Calculated properties

HSE06 predicts that ZrAlNb2C3 (space group Cm) has a theoretical band gap of 0.00 eV. PBEsol+D3(BJ)+U gives EuZn2SiGe (space group Cmcm) a theoretical band gap of 0.00 eV. HSE06 predicts that Ti2SnN(11-20) (space group R3m) (film thickness 9.2 Å) has a theoretical band gap of 0.00 eV. HSE06 gives TiNbMo2N4(11-20) (space group P-6m2) (film thickness 4.3 Å) a theoretical band gap of 0.00 eV. AM05 gives TiAuAl(100) (space group I4mm) (film thickness 8.8 Å) a theoretical band gap of 0.00 eV. HSE06 predicts that a (001)-oriented film of Ca2In2Bi3 (thickness ≈ 10 Å, indexed as {0001} in the underlying hexagonal cell, Ga substituted for the outermost In) has a theoretical band gap of 0.00 eV. r2SCAN+rVV10 predicts that Cr2AsPS8 (space group Cm) has a theoretical band gap of 0.73 eV. HSE06 predicts that La6PSb5(010) (space group C2/m) (film thickness 20.3 Å) has a theoretical band gap of 0.00 eV. r²SCAN gives Ag5Te2Se(010) (space group C2/c) (film thickness 13.4 Å) a theoretical band gap of 0.00 eV. In experiments on bulk HfGe (Pnma), the band gap is 0 eV (metallic, no gap). r2SCAN+D3(BJ)+SOC predicts that HfGe(001) (space group Cmcm) (film thickness 9.6 Å) has a theoretical band gap of 0.00 eV. HSE12s predicts that La6BiSe5(010) (space group C2/m) (film thickness 19.5 Å) has a theoretical band gap of 0.00 eV. HSEsol predicts that MgInBr3(010) (space group Pnma) (film thickness 7.8 Å) has a theoretical band gap of 4.03 eV. HSEsol gives AgCuHgSiS4(100) (space group I-4) (film thickness 8.3 Å) a theoretical band gap of 0.55 eV. HSE06 predicts that Sr5AgO6 (space group C2/m) has a theoretical band gap of 0.00 eV. r²SCAN predicts that beta-sodium azide has a theoretical band gap of 4.48 eV. HSE06 gives a (100)-oriented film of Rb2CdF2Cl2 (thickness t ≈ 9 Å (ordered-cell indices), Zn substitution at the outermost Cd sites) a theoretical band gap of 5.35 eV. HISS+SOC predicts that a (100)-oriented film of LaNiCuSi2 (thickness t ≈ 8 Å (ordered-cell indices), Zn substitution at the outermost Cu sites) has a theoretical band gap of 0.00 eV. PBEsol gives Cu3AgBi2O8 (space group P-1) a theoretical band gap of 0.00 eV. PBEsol predicts that MgHgS2 (space group Pmn21) has a theoretical band gap of 0.90 eV. HSE06 predicts that Y2Au2Zn3 (space group C2/m) has a theoretical band gap of 0.00 eV. PBEsol gives Hf2Ta2CN3 (space group P-3m1) a theoretical band gap of 0.00 eV. HSE06 predicts that RbKMnF6(110) (space group F-43m) (film thickness 5.9 Å) has a theoretical band gap of 5.86 eV. HSE06 predicts that Ga4AlBN4Sb2 (space group Cm) has a theoretical band gap of 0.00 eV. HSE06 predicts that Ti2NbAl3 (space group P-3m1) has a theoretical band gap of 0.00 eV.